| formula | symmetry | system | functional | remark | CBM effective mass [m0] | expt. |
|---|---|---|---|---|---|---|
| cubic perovskite strontium metasilicate | - | -0.5% biaxial strain parallel to (001) | r²SCAN | - | 0.34 | - |
| CuAu-ordered InGaP2 | P-4m2 | at the lattice parameters of InAlP2 | r²SCAN | - | 0.11 | InGaP2 (alloy, F-43m): electron mass = 0.092 m_e (film, optically detected cyclotron resonance) |
| WMo3S2Te6 | Imm2 | ε_biax = +1.5% in the (010) plane, all other strains zero | rev-vdW-DF2 | - | 0.64 | - |
| Mg4SSe3 | Pmm2 | - | WC+SOC | - | 0.20 | - |
| C10H6Cl2N2S2 | P-1 | at p = 2 GPa | PBEsol+D3(BJ) | - | 0.70 | - |
| In7GaSe4S4 | P3m1 | - | rev-vdW-DF2 | - | 0.11 | - |
| Rb3BiAs6Se12 | P-3 | at the lattice parameters of K3BiAs6Se12 | MS1 | - | 0.39 | - |
| Zr2Hf2PtSe10 | P3m1 | - | r2SCAN+rVV10 | - | 0.51 | - |
| GaB2N2P | P3m1 | - | PBEsol | doubtful: the gap is so narrow that the bands may be inverted | 0.35 | - |
| KTlBr2 | R-3m | - | LDA | - | 0.37 | - |
| BaSrPb4O6 | Amm2 | - | PBEsol | - | 0.35 | - |
| C4F6 | R-3m | at 3 GPa | LDA | doubtful | 3.04 | - |